{"compound": "Zr₆ScGa₂N₃", "space_group": "C2/m", "method": "MACE-MPA-0 (machine-learned potential)", "volume [Å³/atom]": 16.8}
{"compound": "In₄NAs₂Bi", "space_group": "P3m1", "method": "DFT-LDA", "volume [Å³/atom]": 26.1}
{"compound": "In₂Al₃P₅", "space_group": "I-4m2", "system": "at 3 gigapascals", "method": "HISS", "volume [Å³/atom]": 21.5}
{"compound": "Hg₂Be₃S₃Te₂", "space_group": "R3m", "method": "HSE06 hybrid DFT", "volume [Å³/atom]": 21.8}
{"compound": "K2Li4BiAs", "space_group": "Pmm2", "method": "r2SCAN+SOC", "volume [Å³/atom]": 26.2}
{"compound": "KGeO₆I", "space_group": "P312", "method": "HSE06 hybrid DFT", "volume [Å³/atom]": 14.8}
{"compound": "In2GaAsP2", "space_group": "I-4m2", "method": "SOGGA", "volume [Å³/atom]": 24.1}
{"compound": "MgCu2SnTe3Se", "space_group": "Cm", "method": "HSE06 hybrid DFT", "volume [Å³/atom]": 28.6}
{"compound": "PbMgSe₂", "space_group": "R3m", "method": "r2SCAN+rVV10", "volume [Å³/atom]": 28.7}
{"compound": "SrRuSn₃", "space_group": "I4mm", "method": "PET-OMat-S (machine-learned potential)", "volume [Å³/atom]": 26.7}
{"compound": "LiAg2NbS4", "space_group": "P-42m", "method": "PBE0", "volume [Å³/atom]": 28.2}
{"compound": "Lu₂InSn₃O₆", "space_group": "C2/m", "system": "under biaxial strain of -1% in the (010) plane", "method": "HSE06 hybrid DFT", "volume [Å³/atom]": 16.2}
{"compound": "Ti₂Nb₂N₃", "space_group": "C2/m", "method": "MACE-MPA-0 (machine-learned potential)", "volume [Å³/atom]": 11.3}
{"compound": "Cd₄ZnS₃Te₂", "space_group": "R3m", "method": "r2SCAN meta-GGA", "volume [Å³/atom]": 27.8}
{"compound": "NbWSeTe₃", "space_group": "P3m1", "method": "r2SCAN+rVV10", "volume [Å³/atom]": 25.3}
{"compound": "Cu₂Sc₂STe₃", "space_group": "C2", "system": "under biaxial strain of +1.5% in the (100) plane", "method": "GGA-PBEsol", "volume [Å³/atom]": 22.6}
{"compound": "HfZrRuZn", "space_group": "I4/mmm", "method": "HSE06 hybrid DFT", "volume [Å³/atom]": 17.6}
{"compound": "Mg₂Cu₂SnSb", "space_group": "P-4m2", "method": "DFT-LDA", "volume [Å³/atom]": 18.6}
{"compound": "AgLi₂LaP₂", "space_group": "P-3m1", "method": "HSE06 hybrid DFT", "volume [Å³/atom]": 18.1}
{"compound": "RbHS", "space_group": "P21/m", "system": "-1.5% biaxial strain in the (010) plane", "method": "DFT-LDA", "volume [Å³/atom]": 23.4}
{"compound": "Fe3GaAl2", "space_group": "P4/mmm", "system": "-2.4% biaxial strain in the (001) plane", "method": "PET-OMat-S (machine-learned potential)", "volume [Å³/atom]": 11.8}
{"compound": "RbLiZnO₂", "space_group": "P3m1", "method": "GGA-PBEsol", "volume [Å³/atom]": 13.4}
{"compound": "Sn2GeSe3", "space_group": "P3m1", "system": "+0.8% biaxial strain in the (11-20) plane", "method": "DFT-LDA", "volume [Å³/atom]": 24.5}
{"compound": "CaHgO₂", "space_group": "P6₃/mmc", "method": "MACE-MPA-0 (machine-learned potential)", "volume [Å³/atom]": 18.0}
{"compound": "Sn₅C₂Ge₃", "space_group": "R3m", "system": "at 4 gigapascals", "method": "MACE-MPA-0 (machine-learned potential)", "volume [Å³/atom]": 22.4}
{"compound": "Fe₃CoMn₂", "space_group": "P4/mmm", "method": "MACE-MPA-0 (machine-learned potential)", "volume [Å³/atom]": 11.1}
{"compound": "Ni₃Sn", "space_group": "P6₃/mmc", "method": "r2SCAN+rVV10", "volume [Å³/atom]": 12.4, "measured": "volume = 12.89 Å³/atom (diffraction)"}
{"compound": "Au₄InPd₇", "space_group": "P-43m", "method": "rSCAN", "volume [Å³/atom]": 19.4}
{"compound": "SrSnTe₂", "space_group": "R-3m", "method": "HSEsol", "volume [Å³/atom]": 34.1}
{"compound": "Rb₂AsF₅", "space_group": "I4mm", "method": "PET-MAD-S 1.6 (machine-learned potential)", "volume [Å³/atom]": 19.1}
{"compound": "MgY₃GaSi", "space_group": "I4/mmm", "method": "HSE06 hybrid DFT", "volume [Å³/atom]": 23.7}
{"compound": "La₅ScIn₂N₂", "space_group": "I4/mmm", "method": "GGA-PBEsol", "volume [Å³/atom]": 24.5}